Ta2CuB2 (C2/m, #12) was studied in r²SCAN, where its volume per atom equals 11 Å³/atom.
Within r2SCANh, zinc thioaluminate (ZnAl2S4) (P21, #4) is found to have a volume per atom of 25 Å³/atom. Experimentally, ZnAl2S4 (Fd-3m) has a volume of 17.88 Å³/atom (diffraction).
Within r²SCAN, TiMo6Se2S6 (R-3) is found to have a net magnetization of 0.0 μB per atom.
Tl2RaGeTe4 (P-421c) (compare: mixture) was studied in LDA against the same mixture relaxed again, where its formation energy with respect to competing phases (LDA) equals -3 meV/atom.
Dy2Pd3Sb4 (P4bm, #100) (no spin) was studied in r2SCAN+rVV10, where its density ρ equals 9.48 g/cc and its total DOS at the Fermi energy equals 0.39 per eV per atom.
ZnIn2SnO6 (Pcca, #54) was studied in r2SCAN+rVV10, where its ΔEf equals -1.8 eV per atom.
Within r²SCAN, MnCo3 (Fm-3m) is found to have a net magnetization of 2.3 μB per atom. In the lab, Co0.75Mn0.25 (alloy, Fm-3m) shows a saturation moment per atom of 0.5 μB (magnetisation).
Within r²SCAN, MgHf2Ta2C2 (I4/mmm, #139) is found to have a density ρ of 11.71 g/cc, an E_hull (compound itself excluded from the hull) of 49 meV/atom, a cohesive energy (E_coh) of 7.11 eV per atom and a total DOS at the Fermi energy of 0.51 per eV per atom.
Within r²SCAN, CeFe2BeB5 (Imm2, #44) is found to have a net magnetization of 0.0 μB per atom.
The (201) face of BaSbAs2 (C2/m, #12) was studied in r2SCAN+rVV10, where its specific surface energy equals 0.6 J/m2.
Y2TiO5(O2) (P21/m) was studied in r2SCAN+rVV10, where its volume per atom equals 14 Å³/atom.
The (010) face of TaPtCu (Pnma, #62) was studied in r²SCAN, where its work function Φ equals 4.8 eV.
Within r2SCAN+U, Lu2MnO4 (Cccm, #66) is found to have a density ρ of 8.06 g/cc.
CoAlCrBSe6 (P-31m) was studied in r2SCAN+rVV10, where its volume per atom equals 19 Å³/atom.
Within r²SCAN, VRh2Ir (Cmcm, #63) is found to have an elastic shear modulus of 158 GPa and a Young's modulus of 403 GPa.
Within rev-vdW-DF2, NbOBr2F (Imm2, #44) is found to have a ΔEf of -1.9 eV per atom.
Within r2SCAN+U, NiAl2GeO6 (R3, #146) (along: 0 0 1) is found to have an ideal strength under tension parallel to c of 50.3 GPa and an elongation at peak tensile stress of 16 %.
Mg4Ni2MnO8 (Pmmn, #59) was studied in r2SCAN+U, where its maximum local moment m_max equals 2.64 Bohr magnetons, its saturation magnetic polarisation Js equals 0.00 T and its energy by which FM order is favored over the best competing order equals -31.6 meV per magnetic atom.
Within r²SCAN, TiTa2Si2N6 (R-3m, #166) is found to have an elastic shear modulus of 102.6 GPa and a Young's modulus of 244 GPa.
PdGeSb2S6 (C2/m, #12) was studied in r2SCAN+rVV10, where its density ρ equals 4.30 g/cc, its E_hull (compound itself excluded from the hull) equals 26 meV/atom and its cohesive energy (E_coh) equals 3.60 eV per atom.
Within r2SCAN+rVV10, Ru2P2Se (P21/c, #14) is found to have a ΔEf of -0.6 eV per atom.
Within r²SCAN, AlTiTaN4 (P2/m) is found to have a density ρ of 6.89 g/cc, an E_hull (compound itself excluded from the hull) of 393 meV/atom and a cohesive energy (E_coh) of 6.18 eV per atom.
Ru2VO6 (Pc, #7) was studied in r2SCAN+U, where its net magnetization equals 0.0 μB per atom.
Within r2SCAN+rVV10, NiTi2Te5 (R-3m) (remark: the magnetic order is undecided) is found to have a maximum local moment m_max of 0.15 Bohr magnetons, a saturation magnetic polarisation Js of 0.01 T, an absolute spin polarisation at the Fermi level of 20 % and an energy by which FM order is favored over the best competing order of 1 meV per magnetic atom.
Ca2MnCuZn2Si2 (Pmmn, #59) was studied in r²SCAN, where its ΔEf equals -0.4 eV per atom.
PdSc2O4 (P21/c, #14) was studied in r²SCAN, where its volume per atom equals 12 Å³/atom.
CoO (C2/m) was studied in r2SCAN linear response (remark: probably too high), where its spin-wave bandwidth (linear response) equals 116 meV.
BiVO3 (Cc, #9) was studied in r2SCAN+U, where its ΔEf equals -1.9 eV per atom.
Within r²SCAN, Mn4GaGe3 (R3, #146) is found to have a volume per atom of 14 Å³/atom.
Within r²SCAN, Mg2Fe2SnRu2O12 (C2/m, #12) is found to have a maximum local moment m_max of 3.65 Bohr magnetons, a saturation magnetic polarisation Js of 0.00 T and an energy by which FM order is favored over the best competing order of -149 meV per magnetic atom.
Fe2CoAl5 (P4/mmm, #123) (double counting: fixed, bands: pbesol, kelvin: 600) was studied in PBEsol+DMFT at 600 K with a fixed double counting, where its spectral weight on magnetic ions normalised to the total at the poorer edge of the DMFT energy gap, assigned 0 if there is no gap or a broad band sets it equals 0.00 %.
Be3Te8SeO16F12 (Pm) was studied in HSE06+D3, where its calculated E_gap equals 5.1 eV.